First-principles data

When Na2Ba2UO2S4 (space group P-1) is calculated with HSE06, the cell volume per atom is 23.5 Å³ per atom. As measured, Na2Ba2UO2S4 (P-1) has a volume of 22.92 Å³/atom (100 K, diffraction).
We ran PET-OMat-S (machine-learned potential) on Mg2Hf2SbAs (space group Cmcm) (-0.5% biaxial strain parallel to (001)) and found that its cell volume per atom is 21.7 Å³ per atom.
We ran r2SCAN on UAsTe (space group P4/nmm) and found that its cell volume per atom is 26.2 Å³ per atom. Experiment gives it a volume of 25.36 Å³/atom (diffraction).
When MgGeP2 (space group I-42d) is calculated with PBEsol, the cell volume per atom is 21.9 Å³ per atom.